Calculated properties

r2SCAN+rVV10 gives LaRhTeO₆ [P3̄1c] a mean atomic volume of 14 Å³ per atom.
r2SCAN+rVV10 predicts that MnFeAl₄ [P4/mmm] has a mean atomic volume of 13 Å³ per atom.
DFT-r2SCAN gives Fe₅Ni₄ [I4/mmm] a mean atomic volume of 11 Å³ per atom.
DFT-r2SCAN gives CaCoSi2 [P21/m] a mean atomic volume of 16 Å³ per atom.
r2SCAN+rVV10 gives Ag₂ZnGeTe₄ [I4̄] a mean atomic volume of 30 Å³ per atom.
DFT-r2SCAN predicts that BaPdGa [Pnma] has a mean atomic volume of 26 Å³ per atom.
DFT-r2SCAN predicts that NaSc3Se4 [P63/mmc] has a mean atomic volume of 22 Å³ per atom.
r2SCAN+rVV10 gives RuIn₃ [P4₂/mnm] a mean atomic volume of 22 Å³ per atom.
DFT-r2SCAN gives CaCu₂SiTeSe₃ [Cm] a mean atomic volume of 24 Å³ per atom.
r2SCAN+U predicts that scheelite-type sodium cerium molybdate [I4̄] has a mean atomic volume of 14 Å³ per atom.
DFT-r2SCAN gives Y₄Ga₂O₉ [P2₁/c] a mean atomic volume of 14 Å³ per atom.
DFT-r2SCAN predicts that rhombohedral sodium niobate [R3c] has a mean atomic volume of 12 Å³ per atom. As measured, it has a volume of 11.93 Å³/atom (84 K, diffraction).
DFT-PBEsol gives Nd₃CuSi₃ [Imm2] a mean atomic volume of 22 Å³ per atom.
r2SCAN+rVV10 gives Sc₅Ga₂Sb [I4/mcm] a mean atomic volume of 21 Å³ per atom.
DFT-r2SCAN gives delta′-dititanium nitride a mean atomic volume of 13 Å³ per atom. Measurements on it find a volume of 12.58 Å³/atom (diffraction).
DFT-r2SCAN predicts that LaHgAl [C2/m] has a mean atomic volume of 25 Å³ per atom.
r2SCAN+rVV10 gives Ag2TcCl6 [R-3] a mean atomic volume of 22 Å³ per atom.
OFR2 predicts that Ag₅Ga [C2/m] has a mean atomic volume of 17 Å³ per atom.
HSE06+D3 predicts that PbHfO3 [R-3] has a mean atomic volume of 16 Å³ per atom. Measurements on PbHfO3 (Pbam) find a volume of 14.12 Å³/atom (diffraction).
DFT-r2SCAN predicts that Cr₃B₄ [Immm] (nonmagnetic calculation) has a mean atomic volume of 8 Å³ per atom. In experiments on Cr3B4 (Immm), the volume is 8.20 Å³/atom (diffraction).
DFT-r2SCAN predicts that ordered Ge₀.₅Si₀.₅O₂ [P3₁21] has a mean atomic volume of 13 Å³ per atom.
DFT-r2SCAN predicts that ScNiCu₂ [R3̄m] has a mean atomic volume of 14 Å³ per atom.
DFT-r2SCAN gives HfSi₂ (hafnium disilicide) [P6₂22] a mean atomic volume of 16 Å³ per atom. Experimentally, HfSi2 (Cmcm) has a volume of 16.23 Å³/atom (diffraction).
r2SCAN+U predicts that MgV₁₃O₁₈ [P1] has a mean atomic volume of 11 Å³ per atom.
DFT-r2SCAN gives CuCo₄S₈ [F4̄3m] a mean atomic volume of 16 Å³ per atom.
DFT-r2SCAN predicts that Mg2CdZn2Te5 [I-4m2] has a mean atomic volume of 32 Å³ per atom.
DFT-r2SCAN gives MnSnO₄ [I4₁md] a mean atomic volume of 11 Å³ per atom.
r2SCAN+rVV10 predicts that Th₄OsBi₃ [P2/c] has a mean atomic volume of 32 Å³ per atom.
r2SCAN+rVV10 gives V₂MoO₈ [Cmm2] a mean atomic volume of 13 Å³ per atom. As measured, V2MoO8 (Cmm2) has a volume of 13.18 Å³/atom (diffraction).
DFT-r2SCAN gives Ca₃Cu₈Sn₄ [P6₃mc] a mean atomic volume of 18 Å³ per atom.
r2SCAN+rVV10 gives K₂PbBe₂F₈ [R3̄m] a mean atomic volume of 13 Å³ per atom. Experimentally, K2PbBe2F8 (R-3m) has a volume of 13.55 Å³/atom (diffraction).
DFT-r2SCAN gives YIn₂Sn [P4/mmm] a mean atomic volume of 25 Å³ per atom.